We ran PET-OMat-S+D3(BJ) (machine-learned potential) on HfOS (space group P213) and found that its shear modulus (Hill average) is 58.06 GPa, its Young's modulus (Hill average) is 153.9 GPa, its elastic constant C11 is 220.6 GPa, its elastic constant C12 is 109.6 GPa, its elastic constant C44 is 59.83 GPa and its Poisson's ratio (Hill average) is 0.325.
We ran SCAN on orthorhombic strontium titanium oxide (SrTiO3) (space group Amm2) and found that its volume is 11.9 Å³/atom. Experimentally, SrTiO3 (Pm-3m) has a volume of 11.91 Å³/atom (diffraction).
When orthorhombic niobium tungsten oxide (Nb3WO8) (space group Cmmm) (at 9 GPa) is calculated with rSCAN, the calculated band gap is 0.00 eV.
When orthorhombic TaZrGe2O8 (space group Pmm2) is calculated with PBE+D3(BJ), the density is 6.994 g/cm³, the mean distance to the nearest neighbour is 1.957 Å, the lattice constant a is 3.456 Å, the lattice constant b is 3.518 Å, the lattice constant c is 10.65 Å and the mean distance from the Ta site to its 4 nearest neighbours is 1.950 Å.
When orthorhombic Ta3Nb3Sn2 intermetallic (space group Pmm2) (under uniaxial strain of +1% in the [100] direction) is calculated with PET-OMat-S (machine-learned potential), the volume is 19.0 Å³/atom.
We ran rigid-ion Morse (force field) on tetragonal barium tin titanium oxide (Ba2SnTiO6) (space group P4mm) (remark: doubtful) and found that its volume is 13.4 Å³/atom.
We ran HSE06@PBE on cadmium dolomite (MgCdC2O6) and found that its calculated band gap is 5.34 eV.
We ran GFN1-xTB (tight binding) on anatase TiO2 (space group I41/amd) (under biaxial strain of +2% in the (001) plane, other dimensions fixed) (remark: without LO-TO splitting) and found that its highest zone-center phonon is 485 cm-1. Experiment gives unstrained TiO2 (anatase, I41/amd) a highest zone-centre phonon of 639 cm⁻¹ (powder, Raman).
We ran DFT (PBE) on K2NaInAs2 (space group Ibam) (on the lattice of K2NaGaAs2) (remark: without LO-TO splitting) and found that its highest zone-center phonon is 212 cm-1.
When monoclinic HfSSe (space group C2/m) (at 6 GPa) is calculated with DFT-LDA, the calculated band gap is 0.00 eV.
We ran MACE-MPA-0 (machine-learned potential) on monoclinic SnGe3Te4 (space group Cm) ((001) plane strained biaxially by +1.2%) and found that its volume is 30.1 Å³/atom.
When trigonal MnCo2 intermetallic (space group P-3m1) is calculated with DFT-LDA, the density of states within about 0.2 eV of the Fermi level is 1.494 states/eV per atom and the mean Fermi velocity is 2.956 10⁵ m/s.
When B31 NiSi (under biaxial strain of +1.6% in the (001) plane, other dimensions fixed) is calculated with PET-OMat-S (machine-learned potential) (remark: doubtful: it relaxed to a cell whose proportions differ from the given one's by over 8%), the energy relative to the unstrained cell is 7.127 meV/atom and the mean in-plane stress, positive in tension is 5.559 GPa.
When rhombohedral indium copper tantalum oxide (InCuTa2O6) (space group R32) is calculated with MACE-MPA-0 (machine-learned potential), the elastic constant C44 is 34.13 GPa, the Poisson's ratio (Hill average) is 0.318, the longitudinal speed of sound in a polycrystal is 4.553 km/s, the transverse speed of sound in a polycrystal is 2.352 km/s and the elastic Debye temperature is 336.5 K.
We ran DFT-LDA on ScInN2 (space group P4/mmm) (remark: doubtful) and found that its hole mass (harmonic mean over directions) is 0.530 m_e.
We ran DFT (PBE) on tetragonal RePt2Ni intermetallic (space group P4/mmm) (with the lattice vectors of FePt2Ni) (remark: doubtful) and found that its mean Fermi velocity is 3.204 10⁵ m/s.
When monoclinic Y4BiAsO4 (space group C2/m) is calculated with MACE-MPA-0 (machine-learned potential), the lowest optical phonon at the zone centre (negative if imaginary) is 25.31 cm⁻¹.
When tetragonal W2CoAl5 intermetallic (space group P4/mmm) is calculated with DFT (PBEsol), the density is 8.143 g/cm³, the mean distance to the nearest neighbour is 2.644 Å, the lattice constant a is 3.740 Å, the lattice constant c is 8.187 Å and the mean distance from the Co site to its 12 nearest neighbours is 2.683 Å.
We ran DFT (PBEsol) on hexagonal tantalum tungsten molybdenum carbide (TaW2Mo2C5) (space group P-6m2) (P-6m2 chemical order, 13% hetero-pairs) and found that its volume is 10.4 Å³/atom.
We ran PBE0@PBE on zinc-blende GaP (space group F-43m) and found that its calculated smallest direct gap is 3.475 eV. In experiments on it, the smallest direct gap is 2.9 eV (300 K).
We ran DFT (PBE) on monoclinic chromium rhodium boride (CrRh6B3) (space group Cm) and found that its magnetic moment is 0.00 μB/atom.
When hexagonal PtPb is calculated with DFT (PBE), the density of states within about 0.2 eV of the Fermi level is 0.525 states/eV per atom, the shear modulus (Hill average) is 29.17 GPa, the Young's modulus (Hill average) is 78.98 GPa, the elastic constant C11 is 114.0 GPa, the elastic constant C12 is 74.86 GPa and the elastic constant C13 is 62.41 GPa.
When trigonal beryllium mercury zinc sulfide (Be2Hg3Zn3S8) (space group P3m1) is calculated with PET-OMAD-S (machine-learned potential), the shear modulus (Hill average) is 26.78 GPa, the Young's modulus (Hill average) is 71.16 GPa, the elastic constant C11 is 94.50 GPa, the elastic constant C12 is 49.44 GPa, the elastic constant C13 is 47.84 GPa and the elastic constant C33 is 158.2 GPa.
When rock-salt BaS is calculated with DFT (r2SCAN), the calculated band gap is 2.58 eV. As measured, BaS (Fm-3m) has a band gap of 3.81 eV (an indirect gap, at an unstated temperature).